{"compound": "Mg4S5Zn", "space_group": "I4/m, tetragonal", "method": "MACE-MPA-0 (machine-learned potential)", "incompressibility [GPa]": 73}
{"compound": "PtS2", "space_group": "P-3m1, trigonal", "system": "-1% biaxial strain in the (0001) plane", "method": "r2SCAN+rVV10", "remark": "doubtful: it relaxed to a cell whose proportions differ from the given one's by over 8%", "volume [Å³/atom]": 18.7, "experiment": "unstrained PtS2 (P-3m1): volume = 18.26 Å³/atom (diffraction)"}